Simulation summary

Compound  Space group  System  Functional  Volume [A^3/atom]  experiment
Mg7Zn  P-6m2  -  GGA-PBEsol  21.1  -
GaBP2  P-4m2  -1% uniaxial strain along [001]  PET-OMAD-S (machine-learned potential)  15.3  -
InGaAlN3  Cm  -  r²SCAN  12.3  -
In3Al2P4Sb  R3m  -  GGA-PBEsol  25.1  -
IrAgCu2  P4/mmm  at 2.5 GPa  r²SCAN  13.5  -
NaBeAs  P4/nmm  -  GGA-PBEsol  17.1  NaBeAs (P63/mmc): volume 18.85 Å³/atom (diffraction)
Rb2VF4  I4/mmm  -  r2SCAN+D3(BJ)  16.8  -
RhPt  P4/nmm  -  LDA  14.0  -
ZrCr5Ga2  P-4m2  -  r²SCAN  13.3  -
Pb4SeS2Te  Cmmm  -  LDA  27.1  -
LiAu2Si  Fm-3m  -  r2SCAN+rVV10  14.9  -
NaCu2  Fd-3m  -  GGA-PBEsol  15.0  -